Computed values

| Compound | Symmetry | Case | expt. | Method | Bulk modulus [GPa] |
|---|---|---|---|---|---|
| GaAl2P3 | No. 119 | in the unit cell of GaAl2As3 | - | DFT-PBEsol | 50 |
| AlB2-type hafnium diboride | No. 191 | - | bulk modulus = 282 GPa (powder, radial X-ray diffraction under pressure) | PET-MAD-S 1.6 (machine-learned potential) | 190 |
| ZnIn2GeO6 | No. 187 | - | - | MACE-MPA-0 (machine-learned potential) | 114 |
| RuP2 | Pnnm | on the lattice of FeP2 | - | DFT-r2SCAN | 374 |
| Gd2TiAlO6 | No. 123 | - | - | SevenNet-l3i5 (machine-learned potential) | 198 |
| PtZnSb2 | No. 164 | - | - | SevenNet-0 (machine-learned potential) | 67 |
| Al4PN3 | P-43m | - | - | PET-OMat-S (machine-learned potential) | 155 |
| hcp osmium | - | - | bulk modulus = 405.2 GPa (300 K) | PET-OMat-S (machine-learned potential) | 384 |
| Mo6AlSn | No. 200 | - | - | PET-MAD-S 1.6 (machine-learned potential) | 192 |
| Ru2GeSi | No. 123 | - | - | PET-OMat-S (machine-learned potential) | 226 |
| MgCdZn2O4 | No. 6 | - | - | SevenNet-l3i5 (machine-learned potential) | 114 |
| Ga3AlAsP2Sb | No. 38 | - | - | PET-OMat-S (machine-learned potential) | 63 |
| CsCl-type AuLu | - | - | - | SevenNet-l3i5 (machine-learned potential) | 96 |
| HfZrNb2N4 | Pmm2 | - | - | PET-MAD-S 1.6 (machine-learned potential) | 240 |
| CdHgZn2S4 | Cm | - | - | DFT-PBEsol | 68 |
| Nb6WC2As5 | No. 156 | - | - | PET-OMAD-S (machine-learned potential) | 194 |
| CoAu2AgSn4 | P2/m | - | - | MACE-MPA-0 (machine-learned potential) | 74 |
| Sb4S3Se3 | No. 6 | - | - | PET-MAD-S 1.6+D3(BJ) (machine-learned potential) | 24 |
| Cd2Zn2Se2TeS | P3 | - | - | Stillinger-Weber (force field) | 64 |
| aluminum antimonide | - | - | bulk modulus = 59.3 GPa (sphalerite, 300 K, from elastic constants, ultrasonic wave propagation) | DFT (LDA) | 56 |
| ZnCo2Te4 | No. 227 | - | - | PET-OMat-S (machine-learned potential) | 62 |
| HfMo2N3 | Cm | - | - | PET-MAD-S 1.6 (machine-learned potential) | 268 |
| L12 TaCo3 | - | - | - | PET-OMAD-S (machine-learned potential) | 250 |
| AuCuSb2 | No. 164 | - | - | revPBE+D3(BJ) | 103 |
| rock-salt SnSb | Fm-3m | - | - | PET-OMat-S (machine-learned potential) | 48 |
| CaBeO4 | No. 14 | - | - | MACE-MPA-0+D3(BJ) (machine-learned potential) | 118 |
| SnSi5 | No. 156 | - | - | GFN1-xTB (tight binding) | 76 |
| MgZnO2 | No. 31 | - | - | DFT-PBE | 121 |
| fluorite cadmium fluoride | - | - | bulk modulus = 106 GPa | DFT-PBEsol | 108 |
| TaSi3Ge4 | No. 215 | - | - | DFT-PBE | 70 |
| B2 NiTi | - | - | bulk modulus = 140 GPa (B2) | PET-OMat-S (machine-learned potential) | 154 |
| LaMn3Si2 | P6/mmm | - | - | SevenNet-l3i5 (machine-learned potential) | 101 |